Calculated properties

Crystal & Space group & Case & measured & Functional & Result \\
\hline
ordered Mg$_{0.5}$Zn$_{0.5}$O & R-3m, rhombohedral & - & Mg0.5Zn0.5O (alloy, P63mc): band gap 4.5 eV (film) & revPBE & theoretical energy gap 2.7 eV \\
orthorhombic tridymite (SiO$_2$) & C222$_1$, orthorhombic & (001) in-plane biaxial strain of -1% & - & PBE & lowest optical phonon frequency at Γ (imaginary shown as negative) 37.28 cm^-1 \\